| compound | space group | system | theory | mean atomic volume [Å³ per atom] | experiment |
|---|---|---|---|---|---|
| V2SiMoC4 | P3m1 | - | DFT-LDA | 11.2 | - |
| BaPt2 | Fd-3m | - | PET-OMAD-S (machine-learned potential) | 20.6 | - |
| PbSi4C5 | I-4 | - | DFT (PBEsol) | 11.5 | - |
| Hg$_{2}$SeTe | R3m | +4.5% biaxial strain in the (11-20) plane | SG4 | 33.3 | - |
| Zn6Se5O | P31m | - | DFT (PBEsol) | 20.2 | - |
| K$_{2}$Na$_{2}$TiTe$_{4}$ | C222 | -1% biaxial strain in the (100) plane | MACE-MPA-0+D3(BJ) (machine-learned potential) | 36.4 | - |
| Ga$_{5}$P$_{3}$As$_{2}$ | Cm | - | GFN1-xTB (tight binding) | 23.0 | - |
| BaRhAsO$_{6}$ | P312 | - | r2SCAN meta-GGA | 14.3 | - |
| potassium zirconate | Cmmm | - | r2SCAN meta-GGA | 16.0 | K2ZrO3 (Pnma): volume = 18.20 Å³/atom (diffraction) |
| ScNi$_{4}$Pb | Cmmm | - | DFT-LDA | 14.2 | - |
| Y$_{2}$ZnAl | Immm | - | SevenNet-l3i5 (machine-learned potential) | 23.4 | - |
| Pb$_{7}$Se$_{6}$Te | R3m | - | r2SCAN meta-GGA | 39.2 | - |